In the lab, unstrained NbP (non-centrosymmetric body-centred tetragonal (NbAs type), I41md) shows a highest zone-centre phonon of 389.2 cm⁻¹ (single crystal, 300 K, polarized micro-Raman).
Q: What does PET-OMAD-S (machine-learned potential) give for niobium phosphide (No. 187) (-2.25% (10-10) biaxial strain, out-of-plane dimension fixed) (remark: without LO-TO splitting)?
A: The highest Γ-point phonon frequency is 404 1/cm.

Q: What does PBEsol give for GaN2Sc (No. 115) (remark: without LO-TO splitting)?
A: The highest Γ-point phonon frequency is 640 1/cm.

Q: What does PBEsol give for HfNZr (No. 65) (under uniaxial strain of -2% in the [010] direction) (remark: without LO-TO splitting)?
A: The highest Γ-point phonon frequency is 587 1/cm.

Task: estimate the PET-MAD-S 1.6 (machine-learned potential) result for Hg2NF (R3m) (remark: without LO-TO splitting).
Answer: highest Γ-point phonon frequency 440 1/cm

Measurements on unstrained GaSb (zinc blende, F-43m) find a highest zone-centre phonon of 225.6 cm⁻¹ (Raman scattering).
Q: What does PBEsol give for wurtzite gallium antimonide ((10-10) in-plane biaxial strain of -2%) (remark: without LO-TO splitting)?
A: The highest Γ-point phonon frequency is 231 1/cm.

Experimentally, unstrained Cu2O (Pn-3m) has a highest zone-centre phonon of 79 meV (Γ4- (Γ15-) mode).
Task: estimate the PBEsol result for Cu2O (Pn-3m) (-1.5% biaxial strain in the (001) plane) (remark: without LO-TO splitting).
Answer: highest Γ-point phonon frequency 669 1/cm

Q: What does rev-vdW-DF2 give for cubic K3Bi (Fm-3m) (+1% uniaxial strain along [110]) (remark: without LO-TO splitting)?
A: The highest Γ-point phonon frequency is 113 1/cm.

Task: estimate the r2SCAN result for Ba3SrTe4 (No. 221) (under uniaxial strain of +2% in the [110] direction) (remark: without LO-TO splitting).
Answer: highest Γ-point phonon frequency 110 1/cm

Q: What does PET-MAD-S 1.6 (machine-learned potential) give for CaSe6Sn2Sr (No. 44) (remark: without LO-TO splitting)?
A: The highest Γ-point phonon frequency is 212 1/cm.

Q: What does GFN1-xTB (tight binding) give for Al2AsP (No. 6) (remark: without LO-TO splitting)?
A: The highest Γ-point phonon frequency is 411 1/cm.

Q: What does PBEsol give for AlIn5Sb6 (No. 156) (remark: without LO-TO splitting)?
A: The highest Γ-point phonon frequency is 303 1/cm.

Task: estimate the MACE-MPA-0 (machine-learned potential) result for Cr2HfN7Ti4 (No. 160) (remark: without LO-TO splitting).
Answer: highest Γ-point phonon frequency 541 1/cm

Q: What does SevenNet-0 (machine-learned potential) give for Ge6S5Se (No. 10) (remark: without LO-TO splitting)?
A: The highest Γ-point phonon frequency is 212 1/cm.

Task: estimate the PBEsol result for matlockite (ClFPb) (under uniaxial strain of -1.5% in the [001] direction) (remark: without LO-TO splitting).
Answer: highest Γ-point phonon frequency 289 1/cm

Q: What does PET-OMat-S (machine-learned potential) give for B4N3P (No. 38) (remark: without LO-TO splitting)?
A: The highest Γ-point phonon frequency is 1067 1/cm.

Task: estimate the AM05 result for a two-dimensional crystal of niobium ditelluride (remark: without LO-TO splitting).
Answer: highest Γ-point phonon frequency 251 1/cm

Task: estimate the MACE-MPA-0 (machine-learned potential) result for HfS6Zr2 (No. 164) (remark: without LO-TO splitting).
Answer: highest Γ-point phonon frequency 328 1/cm

Q: What does PBE give for titanium orthosilicate (No. 216) (+1.5% (001) biaxial strain, out-of-plane dimension fixed) (remark: without LO-TO splitting)?
A: The highest Γ-point phonon frequency is 1007 1/cm.

Task: estimate the PBE result for GeSi2Sn (No. 115) (+2.4% (001) biaxial strain, out-of-plane dimension fixed) (remark: without LO-TO splitting).
Answer: highest Γ-point phonon frequency 341 1/cm

Q: What does MACE-MPA-0+D3(BJ) (machine-learned potential) give for HfPtS4 (No. 10) (under uniaxial strain of -4.5% in the [001] direction) (remark: without LO-TO splitting)?
A: The highest Γ-point phonon frequency is 348 1/cm.

Q: What does Stillinger-Weber (force field) give for CdSeTeZn (No. 25) ((100) in-plane biaxial strain of -2.4%) (remark: without LO-TO splitting)?
A: The highest Γ-point phonon frequency is 302 1/cm.

Q: What does PBEsol give for In2AlGaO6 (Cm) (remark: without LO-TO splitting)?
A: The highest Γ-point phonon frequency is 755 1/cm.

Task: estimate the PET-OMat-S (machine-learned potential) result for WZrN2 (P63/mmc) (remark: without LO-TO splitting).
Answer: highest Γ-point phonon frequency 569 1/cm

Q: What does PBE give for GaAlP2 (R3m) (on the lattice of InAlP2) (remark: without LO-TO splitting)?
A: The highest Γ-point phonon frequency is 366 1/cm.

When InAs (P63mc) is measured, the highest zone-centre phonon is 217.2 cm⁻¹ (nanostructure, 78 K, Raman scattering).
Task: estimate the GFN1-xTB (tight binding) result for wurtzite indium(III) arsenide (No. 186) (remark: without LO-TO splitting).
Answer: highest Γ-point phonon frequency 232 1/cm

Q: What does r2SCAN give for Ir2MgSi (No. 225) (remark: without LO-TO splitting)?
A: The highest Γ-point phonon frequency is 382 1/cm.

As measured, GaAs (P63mc) has a highest zone-centre phonon of 267 cm⁻¹ (nanostructure, Raman scattering at room temperature).
Task: estimate the PET-MAD-S 1.6 (machine-learned potential) result for wurtzite gallium(III) arsenide (No. 186) (remark: without LO-TO splitting).
Answer: highest Γ-point phonon frequency 260 1/cm

Task: estimate the PET-OMat-S (machine-learned potential) result for CNbZr (No. 10) (remark: without LO-TO splitting).
Answer: highest Γ-point phonon frequency 622 1/cm

In experiments on unstrained ZrTiO4 (alloy, Pbcn), the highest zone-centre phonon is 799 cm⁻¹ (Raman spectroscopy).
Task: estimate the PBE result for zirconium titanate (No. 119) ((001) in-plane biaxial strain of +1%) (remark: without LO-TO splitting).
Answer: highest Γ-point phonon frequency 614 1/cm

Q: What does rev-vdW-DF2 give for Cd2Ga2O5 (P-3m1) (at 6 GPa) (remark: without LO-TO splitting)?
A: The highest Γ-point phonon frequency is 529 1/cm.

Task: estimate the r2SCAN result for InN6Sc3Y2 (No. 12) (remark: without LO-TO splitting).
Answer: highest Γ-point phonon frequency 609 1/cm

Q: What does PET-OMat-S (machine-learned potential) give for Al3CuNi (No. 156) (remark: without LO-TO splitting)?
A: The highest Γ-point phonon frequency is 373 1/cm.